Simulation summary

Q: What does PET-OMat-S (machine-learned potential) give for AsNb₄P₃ in C2 ((001)-plane biaxial strain: -0.75%) (remark: without LO-TO splitting)?
A: The highest optical phonon frequency at Γ is 389 1/cm.

Task: estimate the r2SCAN result for Ca₃GeO in Imma ((001)-plane biaxial strain: +2.25%).
Answer: V/N 21.6 Å^3/atom
When unstrained Ca3GeO (Pm-3m) is measured, the volume is 21.14 Å³/atom (diffraction).

Task: estimate the HSE06+D3(BJ) result for Hf₂S₄Se₂Zr in P3m1.
Answer: calculated electronic band gap 1.17 eV

Task: estimate the PET-OMat-S (machine-learned potential) result for C₄Si₃Ti in P-4m2.
Answer: enthalpy of formation -0.15 eV/atom

Q: What does HSE06 give for BaMgOS in P6₃mc?
A: The V/N is 22.5 Å^3/atom.

Task: estimate the r2SCAN result for Al₂LiNaSe₄ in I-4.
Answer: crystal density 3.325 g cm⁻³, average nearest-neighbor distance 2.475 Å, cell parameter a 6.249 Å, cell length c 10.22 Å and mean distance d_avg of the 4 nearest atoms from the Al site 2.393 Å

Q: What does PET-OMAD-S (machine-learned potential) give for herzenbergite (SSn) ((100)-plane biaxial strain: +1%) (remark: doubtful: it relaxed to a cell whose proportions differ from the given one's by over 8%)?
A: The average κL at room temperature is 1.704 W/m-K and the average lattice thermal conductivity of the isotopically pure crystal at room temperature is 1.723 W/m-K.
In experiments on unstrained SSn (Pnma), the thermal conductivity is 1.918 W/(m K) (polycrystal, 99% dense, 323 K, total conductivity from thermal diffusivity).

Task: estimate the optB88-vdW result for PtSSe₃Sn in P3m1.
Answer: V/N 23.3 Å^3/atom

Task: estimate the r2SCAN result for IrPrPt in Imma.
Answer: net magnetic moment μ 0.75 μ_B/atom

Q: What does PBEsol give for CsKMg₄P₄Rb₂ in I4mm?
A: The calculated smallest direct gap is 1.671 eV.

Q: What does PBEsol give for CuGe₃La₃ in Imm2 ((001)-plane biaxial strain: -1%)?
A: The lowest Γ-point phonon frequency excluding acoustic modes (imaginary reported as negative) is 53.43 1/cm.

Task: estimate the HSEsol+SOC result for AlMgPdZr in F-43m (keeping the MgZrPdZn lattice).
Answer: calculated electronic band gap 0.00 eV

Task: estimate the SevenNet-l3i5 (machine-learned potential) result for CsRb3Fe2O4 in Amm2.
Answer: G_VRH 11.29 GPa, Young's modulus (Voigt–Reuss–Hill average) 28.97 GPa, ν_VRH 0.283, speed of sound (longitudinal, polycrystalline) 3.179 km s⁻¹, shear sound speed (polycrystalline) 1.749 km s⁻¹ and Debye temperature derived from elastic moduli 197.4 K

Task: estimate the vdW-DF-C09 result for Hf₂NZn in R-3m.
Answer: D(E) averaged from about 0.2 eV below to about 0.2 eV above EF 0.418 states/eV per atom and mean magnitude of the group velocity on the Fermi surface 4.488 10⁵ m/s

Task: estimate the SevenNet-l3i5 (machine-learned potential) result for Al₄GaN₅ in I4/m.
Answer: C44 245.0 GPa, ν_VRH 0.247, speed of sound (longitudinal, polycrystalline) 9.878 km s⁻¹, shear sound speed (polycrystalline) 5.728 km s⁻¹ and Debye temperature derived from elastic moduli 921.9 K

Task: estimate the r²SCAN+D3(BJ) result for Te4AsP3Se2 in Cm.
Answer: V/N 25.4 Å^3/atom